Calculated properties

Calculations on orthorhombic Y3TaO7 (Cmcm) (+2% equibiaxial strain in (001)) with PBE yield a volume of 13.8 Å³ per atom. In experiments on unstrained Y3TaO7 (C2221), the volume is 13.17 Å³/atom (diffraction).
With vdW-DF-cx, we obtain for rhombohedral AuAlNCl (R3m) a volume of 19.2 Å³ per atom.